Crystal  Space group  System  Theory  Result  measured
MnHf₂  #227  -  DFT-r2SCAN  formation energy per atom -0.1 eV/atom  -
In₂Cs₂Sb₃  #14  Pᵢ  the study of a defect (r2SCAN+rVV10, against HSE06's band edges)  E_form (mid-gap Fermi level, growth conditions favoring the defect) 1.21 eV; interstitial E_f at E_F = E_g/2 (elemental chemical potential) 0.98 eV  -
ordered MgGeAs₁.₅P₀.₅  #5  -  r2SCANh  magnetic moment 0.0 Bohr magnetons per atom  -
Al₅La₉S₂₁  #146  -  DFT-HSE06  calculated band gap 3.4 eV  -
Ti16Si32N  Pmm2  no spin  DFT-r2SCAN  formation energy per atom -0.5 eV/atom  -
Ga₂Mg₄Y  #65  -  DFT-r2SCAN  magnetic moment 0.0 Bohr magnetons per atom  -
Ga₂Ni₄La₃  #12  -  r2SCAN+rVV10  volume per atom 19 Å³/atom  volume 19.89 Å³/atom (diffraction)
Sc6GeSe5  C2/m  -  r2SCAN+rVV10  elongation ratio of the Wulff shape 1; flatness of the Wulff polyhedron 1.004; weighted surface energy of the Wulff shape 0.77 J/m2; nanoparticle formation energy (size 5 nm) -1.603 eV/atom; equilibrium crystal shape (ECS) sphericity Ψ 0.81  -
Sr8P5F  I-4  -  r2SCAN+rVV10  volume per atom 27 Å³/atom  -
Pt₈Sr₃Rb  #160  -  DFT-r2SCAN  modulus of rigidity (G) 53 GPa; elastic modulus 139 GPa  -
thortveitite-type In₂Si₂O₇  -  -  DFT-r2SCAN  magnetic moment 0.0 Bohr magnetons per atom  -
Bi2Si3O9  P63/m  -  r2SCAN+rVV10, for its lowest face  surface energy γ 0.65 J/m2; ionisation energy (IE) for this crystal face 4.74 eV  -
GaHg₂AgS₄  #121  -  DFT-HSE06  volume per atom 24 Å³/atom  -
RhTcHf₂  #225  -  DFT-r2SCAN  ρ 13.55 g/cm3; E_compound − E_competing phases 12 meV per atom; cohesive energy E_c 6.93 eV/atom; density of states at the Fermi level 0.35 per eV per atom  -
Ru₅TaHf₄  #123  -  DFT-r2SCAN  volume per atom 17 Å³/atom  -
NbO  Pm-3m  -  r2SCAN+rVV10  magnetic moment 0.0 Bohr magnetons per atom  -
Ir₃GdB₂  #191  -  DFT-r2SCAN  ρ 15.62 g/cm3; E_compound − E_competing phases 10 meV per atom; cohesive energy E_c 7.03 eV/atom; density of states at the Fermi level 0.14 per eV per atom  -
Pd₂TbGe  #62  -  DFT-r2SCAN  ρ 10.11 g/cm3; E_compound − E_competing phases -10 meV per atom; density of states at the Fermi level 0.33 per eV per atom  -
Sr₂OTe  #129  -  DFT-r2SCAN  magnetic moment 0.0 Bohr magnetons per atom  -
pyrophanite (MnTiO3)  R-3  (0001) surface  the study of adsorption in HSE06+D4 (starting from r2SCAN's structures)  HSE06-D4 adsorption energy of H₂O -0.87 eV; HSE06-D4 adsorption energy of NH₃ -0.94 eV; ΔE_ad(H₂O) − ΔE_ad(NH₃) from D4-corrected HSE06 0.07 eV  -
Pb₂Rb₂Ge₂O₇  #164  -  DD-r2SCANH with spin-orbit coupling  minimum direct energy gap less the fundamental gap with the dielectric-dependent hybrid DD-r²SCANH 0.25 eV  -
ordered Cd₀.₂Zn₀.₈Se  #82  -  DFT-HSE06  calculated smallest valence-to-conduction band separation at the same k-point 2.24 eV; calculated fundamental gap including spin–orbit effects 2.10 eV  Cd0.2Zn0.8Se (alloy, zincblende, F-43m): band gap 2.37 eV (film, 300 K, spectroscopic ellipsometry)
Zn₈O₁₄B₃H₃  #155  -  r2SCANh  calculated band gap 4.0 eV  -
Ti₂MgCaO₆  #146  Clᵢ  the study of a defect (r2SCAN, against HSE06's band edges)  E_form (mid-gap Fermi level, growth conditions favoring the defect) 5.21 eV; formation energy of interstitial Cl at mid-gap, referenced to elemental Cl 4.01 eV  -